crystal, space group, system, functional, remark, result, experiment
Sc3InC, Pm-3m, on the lattice of Ti3InC, PBEsol, -, average distance from each atom to its closest neighbor 2.273 angstrom; average distance from the Sc site to its 2 nearest neighbors 2.099 angstrom, -
HfTaNb₂C₄, P4/mmm, -, PBEsol, -, "elastic constant C33 689.7 GPa; elastic constant C44 183.7 GPa; ν (Hill average) 0.212; speed of sound (longitudinal, polycrystalline) 7.422 km/s; aggregate shear-wave velocity V_S 4.485 km/s; elastic-constant Debye temperature T_D 658.7 K", -
Pd, Fm-3m, +0.75% biaxial strain in the (001) plane, MEAM (force field), -, V/N 15 Å³/atom, unstrained Pd (Fm-3m): volume 14.75 Å³/atom (diffraction)
V₂TlS₂, I4/mmm, -, PBE, doubtful, mean density of states in a window of roughly ±0.2 eV centred on E_F 0.234 states/eV per atom, -